A Bi atom occupying a Te lattice site (next to 4 Cd) in Cd<sub>4</sub>HgZnTe<sub>6</sub> (R3, rhombohedral) (substitution level 1/12) was studied in HSE06 (remark: doubtful: a missing or small moment may come from starting with too little spin, or none), where its computed widest gap near the Fermi level equals 0.720 eV, its net spin moment of the cell equals 0.000 μB and its largest spin moment on one atom equals 0.000 μB.
The neutral Se vacancy (next to 1 Cu and 3 In) in CuBiIn<sub>4</sub>Se<sub>8</sub> (R3m, rhombohedral) (supercell size: 28 atoms, reference: pure elements) was studied in r2SCAN, where its formation energy equals 1.96 eV.
Within HSE06, the (11-20) surface of CaMg<sub>2</sub>PBi (P3m1, trigonal) (8.9-Å-thick slab) is found to have a mean distance to the nearest neighbour of 2.686 Å, a distance between the film's outermost nuclei of 7.771 Å and a shortest distance between two atoms of 2.528 Å.
The neutral Co vacancy in CoPdZn<sub>6</sub> (P4/mmm, tetragonal) (supercell size: 32 atoms, reference: pure elements) was studied in PBEsol, where its formation energy equals 0.25 eV.
The (010) surface of Ag<sub>3</sub>Zn<sub>2</sub>F<sub>8</sub> (C2/m, monoclinic) (9.6-Å-thick slab) was studied in HSE12s (remark: doubtful: it includes the strain energy of another functional's geometry), where its surface energy equals 0.25 J/m2.
Neutral Zr on the Sn site in a sheet of ZrSn<sub>2</sub>Se<sub>6</sub> (supercell size: 36 atoms, reference: pure elements) was studied in PET-OMat-S (machine-learned potential), where its formation energy equals -3.10 eV.
Within PBEsol, Mo2Cr3C2 (C2/m) is found to have a density of states within about 0.4 eV of the Fermi level of 0.692 states/eV per atom, a shear modulus (Hill average) of 160.0 GPa, a Young's modulus (Hill average) of 412.8 GPa, a Poisson's ratio (Hill average) of 0.290, a longitudinal speed of sound in a polycrystal of 7.933 km/s and a transverse speed of sound in a polycrystal of 4.316 km/s.
Within PET-OMat-S (machine-learned potential), Li3TiCo8Si4 (Pm-3m) is found to have a volume of 10.6 Å³/atom.
Within r2SCAN, the (100) surface of MnCr<sub>2</sub>WO<sub>8</sub> (Cmmm, orthorhombic) (9.5-Å-thick slab) (remark: not the ground state) is found to have a density of states within about 0.2 eV of the Fermi level of 0.256 states/eV per atom, a spin polarisation near the Fermi level of 100 % and a largest spin moment on one atom of 3.847 μB.
The neutral O self-interstitial in VAl<sub>4</sub>O<sub>7</sub> (Cmcm, orthorhombic) (24-atom simulation cell) was studied in r2SCAN, where its net spin moment of the cell equals 4 μB and its largest spin moment on one atom equals 1.659 μB.
PtSn2Nb2S10 (Cm) was studied in LDA (remark: doubtful: it includes the strain energy of another functional's geometry), where its formation energy equals -0.77 eV/atom.
Within vdW-DF-C09, the (11-20) surface of SrAg<sub>2</sub>Te<sub>2</sub> (P-3m1, trigonal) (13.9-Å-thick slab) is found to have an ionization potential of 4.34 eV.
A (100)-oriented slab of Rb<sub>2</sub>NiSb<sub>2</sub> (about 7 Å thick, orientation given in the ordered crystal's axes, with phosphorus in place of the outermost antimony) was studied in HSE12, where its computed band gap equals 1.70 eV.
Within LDA, an isolated sheet of NbCo<sub>2</sub>Te<sub>3</sub> (P2<sub>1</sub>/m, monoclinic) (2-layer slab) is found to have a magnetic moment of 0.33 μB/atom.
Within HSE06, a S atom occupying an O lattice site (site 1 of 3) in Ruddlesden–Popper Sr<sub>3</sub>Ti<sub>2</sub>O<sub>7</sub> (substitution level 1/28) is found to have a computed widest gap near the Fermi level of 2.892 eV and a computed gap between filled and empty levels of 2.892 eV. Experimentally, undoped Sr3Ti2O7 (layered perovskite, I4/mmm) has a band gap of 3.2 eV.
Hf<sub>3</sub>S<sub>2</sub>SeTe<sub>3</sub> (Cm, monoclinic) was studied in rev-vdW-DF2, where its density of states within about 0.2 eV of the Fermi level equals 0.144 states/eV per atom.
Within r2SCAN, the (100) surface of MgAg<sub>2</sub>TiS<sub>4</sub> (I-4, tetragonal) (11.3-Å-thick slab) is found to have an electron affinity of 4.74 eV.
The (001) surface of BaSr<sub>2</sub>Pd (Cmcm, orthorhombic) (5.2-Å-thick slab) was studied in r2SCAN+SOC, where its surface energy equals 0.39 J/m2.
An As atom occupying a Sb lattice site in tetradymite-type Sb<sub>2</sub>SeTe<sub>2</sub> (R-3m, rhombohedral) (doped with 12.5% arsenic) was studied in GW (G₀W₀@r2SCAN), where its computed widest gap near the Fermi level equals 0.322 eV and its computed gap between filled and empty levels equals 0.322 eV. In experiments on undoped Sb2SeTe2 (R-3m), the band gap is 0.34 eV (296 K, optical transmission).
Within r2SCAN, Cu<sub>2</sub>HgSiS<sub>4</sub> (I-42m, tetragonal) is found to have a volume of 19.2 Å³/atom.
The (11-20) surface of LuBiO<sub>2</sub> (R-3m, rhombohedral) (6.8-Å-thick slab) was studied in HSEsol, where its computed band gap equals 0.34 eV.
Within HISS, Rb<sub>2</sub>NiS<sub>2</sub> (Immm, orthorhombic) is found to have a computed band gap of 3.11 eV.
Within vdW-DF-cx, Si substituting for As (site 1 of 5) in As5Te7I (P1) (1 in 10) is found to have a substitution energy of 0.34 eV.
Within optPBE-vdW, the (110) surface of Co<sub>2</sub>PtCu<sub>2</sub> (Immm, orthorhombic) (6.3-Å-thick slab) is found to have a work function of 5.23 eV.